DFT results

compound  symmetry  method  remark  calculated energy band gap [eV]  expt.
monoclinic Tl3BS3  #11  hybrid DFT (HSE06)  -  1.76  -
hexagonal LuZn3N3  #194  hybrid DFT (HSE06)  -  1.66  -
rhombohedral AgNO3  #161  rev-vdW-DF2  -  1.76  -
triclinic Bi4O7  #2  DFT (r2SCAN)  -  1.51  band gap = 1.82 eV (powder, UV-vis diffuse reflectance)
orthorhombic ordered Mg0.25Zn0.75O  #31  hybrid DFT (HSE06)  -  3.21  Mg0.25Zn0.75O (alloy, P63mc): band gap = 3.83 eV (film, optical absorption)
monoclinic Dy2O3  C2/m  hybrid DFT (HSE06)  4f levels left out  5.56  Dy2O3 (Ia-3): band gap = 4.9 eV (optical edge)
orthorhombic CdInON  #29  hybrid DFT (HSE06)  -  0.70  -
rhombohedral ordered Hg0.5Zn0.5Te0.5S0.5  #160  r2SCAN+rVV10  without spin-orbit coupling  0.07  -